According to r2SCAN+rVV10, a freestanding sheet of Bi1 Sb1 Sn1 Te4 (space group R3m, rhombohedral) (2-layer stack) (remark: doubtful) has a CBM depth below vacuum of 4.3 eV. At the GGA-PBEsol level, O2 Si1 (100) (space group P2₁, monoclinic) (film thickness 4.4 Å) shows a CBM depth below vacuum of 3.1 eV. Measurements on O2 Si1 (amorphous) find an electron affinity of 0.9 eV (300 K, approximate). At the HSE06@PBE level, a (0001)-oriented surface of SnO₂ (tin oxide) (space group P3₂21, trigonal) (film thickness 10.4 Å) shows a CBM depth below vacuum of 5.3 eV. When SnO2 (P42/mnm) is measured, the electron affinity is 4.9 eV. According to HSE06@PBE, a sheet of SnSSe (space group P3m1) (1 layer) (remark: doubtful) has a CBM depth below vacuum of 4.8 eV. According to GGA-PBEsol, the (11-20) surface of InAlAsSb (space group R3m) (6.5 Å film) has a CBM depth below vacuum of 4.8 eV. According to LDA, a freestanding sheet of Ge1 Sb2 Se4 (space group R3m, rhombohedral) (1 layer thick) (remark: doubtful) has a CBM depth below vacuum of 4.9 eV. At the HSE06 level, a freestanding sheet of Bi2 Sb2 Se1 Te5 (space group C2/m, monoclinic) (1 layer thick) shows a CBM depth below vacuum of 4.3 eV. According to r2SCAN+rVV10, a freestanding sheet of 1T-HfS₂ (space group P-3m1, trigonal) (1 layer thick) has a CBM depth below vacuum of 5.1 eV. According to GGA-PBE, ordered Sn₀.₅Si₀.₅O₂ (100) (space group P2₁, monoclinic) (film thickness 9.3 Å) has a CBM depth below vacuum of 5.6 eV. At the HSE06@PBE level, a (11-20) film of CdHgTe2 (about 7 Å thick ({110} on the underlying cubic axes), with Se for the outermost Te) shows a CBM depth below vacuum of 4.6 eV. At the HSE06@PBE level, the (0001) surface of β-Si3N4 (space group P63/m) (4.4 Å film) shows a CBM depth below vacuum of 4.1 eV. In experiments on Si3N4 (amorphous), the electron affinity is 2 eV. At the WC level, a (110)-oriented surface of ZrPtGe (zirconium platinum germanide) (space group F-43m, cubic) (film thickness 8.7 Å) shows a CBM depth below vacuum of 3.6 eV. At the PBE+D3(BJ) level, a (010)-oriented surface of Ga₂AlN₃ (gallium aluminum nitride) (space group Imm2, orthorhombic) (film thickness 9.5 Å) shows a CBM depth below vacuum of 3.7 eV. According to LDA, B1 Ga1 Sb2 (11-20) (space group R3m, rhombohedral) (film thickness 8.0 Å) has a CBM depth below vacuum of 4.6 eV. At the PBE+D3 level, Ge2 N2 O1 (010) (space group Cmc2₁, orthorhombic) (film thickness 5.8 Å) shows a CBM depth below vacuum of 4.7 eV. According to GGA-PBEsol, the (010) surface of Na2Zn2S3 (space group P21/c) (3.5 Å film) has a CBM depth below vacuum of 2.2 eV. According to HSE06@PBE, a freestanding sheet of ordered In₀.₅Ga₀.₅Se (space group Cm, monoclinic) (2-layer stack) (remark: doubtful) has a CBM depth below vacuum of 4.0 eV. According to PBE+D3, a freestanding sheet of Ge1 Se6 Sn2 (space group C2/m, monoclinic) (3-layer stack) has a CBM depth below vacuum of 5.5 eV. According to GGA-PBEsol, ordered Ge₀.₂₅Si₀.₇₅ (110) (space group Cmcm, orthorhombic) (d_slab = 12.7 Å, hydrogen termination) has a CBM depth below vacuum of 3.8 eV. At the GGA-PBEsol level, monoclinic AlNbO₄ (100) (film thickness 11.6 Å) shows a CBM depth below vacuum of 4.4 eV. At the GGA-PBE level, Al3 As1 P2 (100) (space group Pmn2₁, orthorhombic) (film thickness 9.9 Å) shows a CBM depth below vacuum of 4.6 eV. According to r²SCAN, the (110) surface of MgO (space group Fm-3m) (14.9 Å film) has a CBM depth below vacuum of 2.1 eV. Experiment gives MgO (Fm-3m) an electron affinity of 0.85 eV. According to PBE+D3, zinc-blende GaP (110) (film thickness 5.8 Å) has a CBM depth below vacuum of 4.8 eV. In experiments on it, the electron affinity is 3.74 eV ((110) face, photoemission ionisation energy less the band gap). According to RPBE, the (010) surface of MgAgN (space group Pnma) (3.6 Å film) has a CBM depth below vacuum of 3.4 eV.